* CsF₃ (Pa3̄): DFT (r2SCAN) atomic volume 24 Å3/atom
* Ca(SCN)₂ (P4₂/nmc): r2SCAN+rVV10 atomic volume 18 Å3/atom [experiment: Ca(SCN)2 (C2/c): volume 17.37 Å³/atom (diffraction)]
* Li₅BeGeSi (P6̄m2): DFT (r2SCAN) atomic volume 15 Å3/atom
* Al₂S₃ (R3̄c): r2SCAN+rVV10 atomic volume 17 Å3/atom
* NiRhH₂ (C2/m): DFT-PBEsol atomic volume 7 Å3/atom
* Y₃MgN (Pm3̄m): DFT-PBE atomic volume 23 Å3/atom
* CaAuAs (F4̄3m): r2SCAN+rVV10 atomic volume 23 Å3/atom
* MgAl₂ (I4₁/amd): DFT (r2SCAN) atomic volume 18 Å3/atom
* RbNaMg₂H₆ (Fm3̄m): DFT (r2SCAN) atomic volume 13 Å3/atom
* CaAuBi (F4̄3m): r2SCAN+rVV10 atomic volume 27 Å3/atom [experiment: volume 26.80 Å³/atom (diffraction)]
* MgGaGeN₃ (P2₁): hybrid DFT (HSE06) atomic volume 12 Å3/atom
* Sn₄P₃S (Pm3̄m): DFT-PBEsol atomic volume 21 Å3/atom